Calculated properties

| crystal | symmetry | system | functional | volume [Å³/atom] | experiment |
|---|---|---|---|---|---|
| orthorhombic CsPtH$_{2}$ | Cmcm | - | DFT-HSE06 | 23.1 | - |
| orthorhombic TaPd$_{2}$ | Immm | - | PET-OMAD-S (machine-learned potential) | 15.3 | volume 15.36 Å³/atom (diffraction) |
| tetragonal LaSbO$_{4}$ | I4$_{1}$/a | - | MACE-MPA-0 (machine-learned potential) | 14.7 | - |
| monoclinic ordered Si$_{0.25}$Ge$_{0.75}$N | Pm | - | DFT-PBEsol | 14.0 | - |
| tetragonal Rh$_{5}$Zn | P4/mmm | - | DFT-r2SCAN | 13.6 | - |
| rhombohedral ordered GaSe$_{0.5}$S$_{0.5}$ | R3m | - | rVV10 | 24.0 | - |
| rhombohedral In$_{2}$Al$_{3}$As$_{3}$Bi$_{2}$ | R3m | - | DFT-r2SCAN | 28.5 | - |
| tetragonal MgTl$_{2}$SiSe$_{4}$ | I$\bar{4}$2m | +1% biaxial strain in the (001) plane | SCAN | 27.2 | - |